{"formula": "V2PBr", "sg": "Amm2", "xc": "DFT-PBE", "formation energy [eV/atom]": -0.38}
{"formula": "Sc2BN3", "sg": "I4/mmm", "xc": "DFT-PBE", "formation energy [eV/atom]": -0.79}
{"formula": "TiSi3C4", "sg": "P3m1", "xc": "vdW-DF2", "remark": "doubtful: it includes the strain energy of another functional's geometry", "formation energy [eV/atom]": -0.22}
{"formula": "Ti2Nb2VN5", "sg": "R3m", "case": "biaxially strained by +0.5% in the (0001) plane", "xc": "MACE-MPA-0 (machine-learned potential)", "volume [Å³/atom]": 9.9}
{"formula": "CsPtNiF5", "sg": "Imma", "xc": "PBE+U", "lattice constant a [Å]": 6.739, "lattice constant b [Å]": 7.577, "lattice constant c [Å]": 10.69}
{"formula": "HfWSi2", "sg": "P4/mmm", "xc": "DFT-PBEsol", "density of states within about 0.2 eV of the Fermi level [states/eV per atom]": 0.623, "mean Fermi velocity [10⁵ m/s]": 3.856}
{"formula": "lead zirconate titanate 50/50 (Pb2ZrTiO6)", "sg": "Amm2", "case": "+2% uniaxial strain parallel to [010]", "xc": "DFT (LDA)", "mean electron effective mass [m_e]": 0.31}
{"formula": "Sn2ZnO3", "sg": "P4/nmm", "xc": "MACE-MPA-0+D3(BJ) (machine-learned potential)", "lowest optical phonon at the zone centre (negative if imaginary) [cm⁻¹]": -56.98}
{"formula": "In6AlAs7", "sg": "Cm", "xc": "DFT-r2SCAN", "hole mass (harmonic mean over directions) [m_e]": 0.069}
{"formula": "rock-salt GaP", "sg": "Fm-3m", "xc": "DFT-PBE", "volume [Å³/atom]": 17.2, "observed": "GaP (F-43m): volume = 20.24 Å³/atom (diffraction)"}
{"formula": "Al2ZrO5", "sg": "Cmcm", "case": "(001) in-plane biaxial strain of +3%, no out-of-plane cell relaxation", "xc": "DFT-r2SCAN", "mean electron effective mass [m_e]": 1.37}
{"formula": "Fe7Ni", "sg": "Im-3m", "case": "biaxially strained by +1.6% in the (111) plane", "xc": "DFT-PBEsol", "theoretical band gap [eV]": 0.00}
{"formula": "gamma-nickel", "case": "antiferromagnetic order between adjacent (001) planes", "xc": "DFT-PBEsol", "net magnetic moment [μB/atom]": 0.00, "observed": "Ni (Fm-3m): saturation moment per atom = 0.62 μB (ground state)"}
{"formula": "SnSiGe2", "sg": "R3m", "case": "biaxially strained by -2% in the (0001) plane", "xc": "PET-MAD-S 1.6 (machine-learned potential)", "energy relative to the unstrained cell [meV/atom]": 8.230, "mean in-plane stress, positive in tension [GPa]": -2.751}
{"formula": "Ta3MoSe6", "sg": "R3", "xc": "PET-OMAD-S (machine-learned potential)", "shear modulus (Hill average) [GPa]": 62.11, "Young's modulus (Hill average) [GPa]": 159.6, "elastic constant C11 [GPa]": 161.5, "elastic constant C12 [GPa]": 82.62, "elastic constant C13 [GPa]": 104.8, "elastic constant C33 [GPa]": 234.9}
{"formula": "NbWTe4", "sg": "Cm", "xc": "RPBE", "density of states within about 0.2 eV of the Fermi level [states/eV per atom]": 0.533}
{"formula": "VSSe", "sg": "P3m1", "xc": "PBE+D3(BJ)", "lattice constant a [Å]": 3.222, "lattice constant c [Å]": 17.38, "density [g/cm³]": 5.163, "mean distance to the nearest neighbour [Å]": 2.394, "shortest distance from S to its first shell of neighbours [Å]": 2.328, "longest distance from S to its first shell of neighbours [Å]": 2.351}
{"formula": "VRuO4", "sg": "Cmmm", "case": "biaxially strained by -1% in the (001) plane", "xc": "DFT-PBE", "volume [Å³/atom]": 10.1}
{"formula": "TaTiN2", "sg": "P-6", "xc": "rev-vdW-DF2", "density of states within about 0.4 eV of the Fermi level [states/eV per atom]": 0.364}
{"formula": "1T-hafnium(IV) selenide", "case": "biaxially strained by +3% in the (0001) plane", "xc": "r²SCAN+rVV10", "lowest optical phonon at the zone centre (negative if imaginary) [cm⁻¹]": 100.3}
{"formula": "Ta4AlC3 MAX phase", "case": "biaxially strained by -1.2% in the (0001) plane", "xc": "DFT-PBEsol", "density of states within about 0.4 eV of the Fermi level [states/eV per atom]": 0.293, "energy relative to the unstrained cell [meV/atom]": 6.056, "mean in-plane stress, positive in tension [GPa]": -6.352}
{"formula": "PbZnS2", "sg": "P3m1", "xc": "DFT-PBEsol", "lattice constant a [Å]": 3.821, "lattice constant c [Å]": 19.32, "density [g/cm³]": 6.867, "mean distance to the nearest neighbour [Å]": 2.668}
{"formula": "silver metagermanate (Ag2GeO3)", "sg": "Pmmn", "xc": "DFT-r2SCAN", "remark": "doubtful", "density of states within about 0.4 eV of the Fermi level [states/eV per atom]": 0.059}
{"formula": "GaBP2", "sg": "R3m", "case": "biaxially strained by +2% in the (0001) plane", "xc": "GW (G0W0 from PBE)", "theoretical band gap [eV]": 1.39}
{"formula": "PdFe", "sg": "Pm-3m", "case": "constrained to the CoFe lattice", "xc": "DFT-PBEsol", "largest spin moment on one atom [μB]": 2.689, "observed": "unstrained PdFe (CuAu type, P4/mmm): ordered moment = 2.9 μB (for Fe, ordered state)"}
{"formula": "ThAsTe", "sg": "P4/nmm", "xc": "PET-OMat-S (machine-learned potential)", "volume [Å³/atom]": 27.6}
{"formula": "Mo2SSe3", "case": "2D sheet, isotropic in-plane strain of -1.5%", "xc": "DFT-PBE", "remark": "doubtful", "ionization energy [eV]": 5.59}
{"formula": "Ta4CoNi3Si4", "sg": "Pm", "xc": "DFT-PBEsol", "remark": "doubtful: the average over energy may be far from the value at the Fermi level itself, and can even change the other way", "density of states within about 0.4 eV of the Fermi level [states/eV per atom]": 0.588}
{"formula": "3R-TaS2", "sg": "R3m", "case": "started as R3m (form 1)", "xc": "DFT (LDA)", "remark": "doubtful: it includes the strain energy of another functional's geometry", "energy relative to the trigonal prismatic (2H) structure [meV/atom]": 5.21}
{"formula": "AlB5P6", "sg": "Amm2", "case": "at 6 GPa", "xc": "PBE+D3(BJ)", "volume [Å³/atom]": 14.2}
{"formula": "HgMn2SSe2", "sg": "Imm2", "xc": "MACE-MPA-0 (machine-learned potential)", "shear modulus (Hill average) [GPa]": 10.45, "Young's modulus (Hill average) [GPa]": 28.85}
{"formula": "LiLaSn2O6", "sg": "Fm-3m", "xc": "MACE-MPA-0+D3(BJ) (machine-learned potential)", "shear modulus (Hill average) [GPa]": 84.83, "Young's modulus (Hill average) [GPa]": 216.6, "elastic constant C11 [GPa]": 310.4, "elastic constant C12 [GPa]": 87.00, "elastic constant C44 [GPa]": 70.47, "Poisson's ratio (Hill average)": 0.277}